DFT (LDA) gives BaSrHf₂O₆ (barium strontium hafnium oxide) (Fm3̄m) a calculated minimum direct energy gap of 3.434 eV.
GW (G₀W₀@PBE) predicts that rocksalt KBr has a calculated minimum direct energy gap of 6.963 eV. Measurements on it find a band gap of 7.5 eV (rock-salt, approximate).
HSEsol gives HfWO₅ (hafnium tungsten oxide) (I4mm) (at 20 GPa) a calculated minimum direct energy gap of 2.809 eV.
PBE+D3 predicts that SnCl4 (P2/c) has a calculated minimum direct energy gap of 2.439 eV.
DFT-HSE06 predicts that MgCdZn₂S₄ (magnesium cadmium zinc sulfide) (P3m1) (+2% biaxial strain in the (0001) plane, other dimensions held) has a calculated minimum direct energy gap of 2.574 eV.
HSEsol predicts that Ba₂CaB₂O₆ (C2/m) (-3% biaxial strain in the (001) plane) has a calculated minimum direct energy gap of 5.728 eV.
GW (G₀W₀@PBE) gives pyrite-type RuS₂ (Pa3̄) a calculated minimum direct energy gap of 0.736 eV. In experiments on it, the smallest direct gap is 1.85 eV.
HSE06@PBE gives Se5S (P1) (-1% uniaxial strain along [001]) a calculated minimum direct energy gap of 1.959 eV.
DFT-r2SCAN gives SrCaSn₂O₆ (strontium calcium tin oxide) (Fm3̄m) (at 5 GPa) a calculated minimum direct energy gap of 2.746 eV.
WC predicts that Al2PAs (P-4m2) (+3% shear strain between [100] and [001]) has a calculated minimum direct energy gap of 1.227 eV.
GW (G₀W₀@PBE) predicts that HfSSe (P3m1) has a calculated minimum direct energy gap of 2.567 eV.
PBE0@PBE gives Pb4Zr2Sb2O13 (Imm2) (-3.6% uniaxial strain along [100], other dimensions held) a calculated minimum direct energy gap of 4.084 eV.
DFT-r2SCAN predicts that pyrochlore Pb2Ta2O7 (Fd-3m) (at 12 GPa) has a calculated minimum direct energy gap of 1.760 eV.
HSE06@PBE predicts that CsKSn₂Cl₆ (cesium potassium tin chloride) (P4/mmm) (on the lattice of CsRbSn2Cl6) has a calculated minimum direct energy gap of 1.060 eV.
DFT-r2SCAN predicts that CaBe₂As₂ (calcium beryllium arsenide) (P3̄m1) (+1% uniaxial strain along [0001]) has a calculated minimum direct energy gap of 1.605 eV.
DFT-HSE06 predicts that Cs₂CdPbBr₆ (cesium cadmium lead bromide) (Fm3̄m) (-2% biaxial strain in the (001) plane) has a calculated minimum direct energy gap of 3.509 eV.
PBE0@PBE predicts that AuBr (gold bromide) (P4₂/ncm) (-3% uniaxial strain along [100]) has a calculated minimum direct energy gap of 3.106 eV.
PBE0@PBE predicts that sphalerite ZnTe (+2.4% biaxial strain in the (001) plane, other dimensions held) has a calculated minimum direct energy gap of 2.581 eV. As measured, unstrained ZnTe (F-43m) has a band gap of 2.39 eV (2 K).
GW (G₀W₀@PBE) predicts that cubic SrTiO₃ (+1.5% biaxial strain in the (001) plane) has a calculated minimum direct energy gap of 3.574 eV. When unstrained SrTiO3 (cubic perovskite, Pm-3m) is measured, the smallest direct gap is 3.77 eV (single crystal, 300 K, spectroscopic ellipsometry).
GW (G₀W₀@PBE) gives ordered In₀.₅Al₀.₅N (P3m1) (-1.5% uniaxial strain along [0001]) a calculated minimum direct energy gap of 1.552 eV. Measurements on In0.5Al0.5N (alloy, wurtzite, P63mc) find an optical gap of 2.56 eV (film, sputtered on sapphire, degenerate n-type 10^20-10^21 cm-3, Burstein-Moss shifted).
GW (G₀W₀@PBE) gives InGaAl₂N₄ (indium gallium aluminum nitride) (I4̄) (+2.4% uniaxial strain along [100]) a calculated minimum direct energy gap of 3.378 eV.
DFT-r2SCAN gives Ta₂O₅ (tantalum oxide) (Cmmm) (+1% biaxial strain in the (100) plane) a calculated minimum direct energy gap of 3.218 eV. As measured, unstrained Ta2O5 (Amm2) has a band gap of 4.0 eV (powder, diffuse reflectance).
GW (G₀W₀@PBE) predicts that LiBaF3 (Pm-3m) has a calculated minimum direct energy gap of 9.836 eV. In the lab, it shows a band gap of 9.8 eV.
GW (G₀W₀@PBE) gives zincblende CdS (F4̄3m) (+1.5% biaxial strain in the (110) plane, other dimensions held) a calculated minimum direct energy gap of 1.809 eV. In the lab, unstrained CdS (sphalerite, F-43m) shows a band gap of 2.42 eV (298 K).
DFT-PBEsol predicts that InAlPAs (R3m) has a calculated minimum direct energy gap of 0.754 eV.
GW (G₀W₀@LDA) gives 2H-WSe₂ (P6₃/mmc) (at 2 GPa) (remark: doubtful) a calculated minimum direct energy gap of 1.915 eV. Experiment gives WSe2 (P63/mmc) at ambient pressure a smallest direct gap of 1.62 eV (spectroscopic ellipsometry).
HSE06@PBE predicts that InGa2P3 (Imm2) (+2% biaxial strain in the (001) plane) has a calculated minimum direct energy gap of 1.883 eV.
DFT (LDA) gives a sheet of Hf2S3Se a calculated minimum direct energy gap of 0.754 eV.
DFT-HSE06 predicts that Sc₂O₃ (scandium oxide) (P6/mmm) (on the lattice of Y2O3) has a calculated minimum direct energy gap of 3.237 eV. Experimentally, unstrained Sc2O3 (Ia-3) has a band gap of 5.7 eV.
DFT-r2SCAN gives vacancy-ordered double perovskite K₂TiCl₆ (Fm3̄m) a calculated minimum direct energy gap of 2.434 eV.
GLLB-SC gives CaCN₂ (R3̄m) (+3% shear strain between [0001] and [1-100]) a calculated minimum direct energy gap of 7.322 eV.
GW (G₀W₀@LDA) gives zincite (ZnO) a calculated minimum direct energy gap of 2.375 eV. When ZnO (P63mc) is measured, the band gap is 3.4 eV (298 K).